Calculated properties

As measured, SrCo2As2O8 (P-1) has a volume of 12.70 Å³/atom (diffraction). According to r²SCAN+U, triclinic SrCo2As2O8 (P-1, triclinic) has a volume of 12.8 Å³ per atom.
In the lab, Y5Si4 (phase not stated) shows a density of 4.51 g/cm³ (X-ray). At the r2SCAN meta-GGA level, monoclinic Y5Si4 (P2_1/c, monoclinic) shows a density of 4.37 g/cm³, an energy above competing phases of 11 meV/atom, a cohesive energy of 5.20 eV/atom and a states at Fermi level of 0.44 per eV per atom.